DFT results

HSE06 with spin-orbit coupling gives half-Heusler lithium zinc phosphide (single point on the r2SCAN geometry) a computed lowest direct bandgap of 2.57 eV.
HISS predicts that K$_{2}$Au$_{2}$SnS$_{4}$ [P$\bar{1}$] (r2SCAN+rVV10 optimized structure) has a computed lowest direct bandgap of 3.36 eV.
PBE0 predicts that LiOH (lithium hydroxide) [P4/nmm] has a computed lowest direct bandgap of 6.58 eV.
RPBE gives Pb$_{4}$(BO$_{3}$)$_{2}$(SO$_{4}$) [P2$_{1}$/c] a computed lowest direct bandgap of 3.18 eV. In experiments on it, the band gap is 4.03 eV (monoclinic).
G₀W₀@r²SCAN, plus r²SCAN's shift by spin-orbit coupling predicts that demicheleite-(Br) (BiSBr) [Pnma] (on the r2SCAN+rVV10 structure) has a computed lowest direct bandgap of 2.30 eV. In experiments on BiSBr (Pnma), the smallest direct gap is 2.25 eV (nanostructure, optical absorption).
HSE06, corrected for spin-orbit coupling predicts that CsTa3O6(SeO3)2 [P-3m1] has a computed lowest direct bandgap of 4.13 eV.
rVV10 gives Pd(IO$_{3}$)$_{2}$ (palladium iodate) [Pbca] a computed lowest direct bandgap of 1.08 eV.
HSE06, corrected for spin-orbit coupling gives marcasite-type osmium diantimonide a computed lowest direct bandgap of 1.42 eV.
GLLB-SC gives Cs$_{2}$Hg$_{3}$I$_{8}$ [Cm] (r2SCAN+rVV10 optimized structure) a computed lowest direct bandgap of 2.88 eV.
HISS gives B1 lithium bromide (single point on the r2SCAN geometry) a computed lowest direct bandgap of 6.78 eV. As measured, it has a band gap of 7.95 eV (NaCl structure).
HSEsol predicts that rocksalt strontium oxide [Fm$\bar{3}$m] has a computed lowest direct bandgap of 4.75 eV. In experiments on SrO (Fm-3m), the smallest direct gap is 5.79 eV (NaCl structure, 2 K, at X).
RPBE predicts that ZnS$_{2}$ (zinc disulfide) [Pa$\bar{3}$] has a computed lowest direct bandgap of 1.74 eV.
SCAN gives ScAlO3 perovskite [Pnma] a computed lowest direct bandgap of 5.39 eV.
B3LYP gives wolframite-type nickel tungstate (r2SCAN+U relaxed structure) a computed lowest direct bandgap of 4.19 eV. Measurements on NiWO4 (P2/c) find a smallest direct gap of 3.0 eV (nanostructure, UV-Vis-NIR absorbance).
vdW-DF3-opt2 gives Cr$_{2}$SiO$_{4}$ (chromium(II) orthosilicate) [Fddd] a computed lowest direct bandgap of 1.73 eV.
HSE06+D3 gives kyawthuite (bismuth antimonate) a computed lowest direct bandgap of 4.77 eV.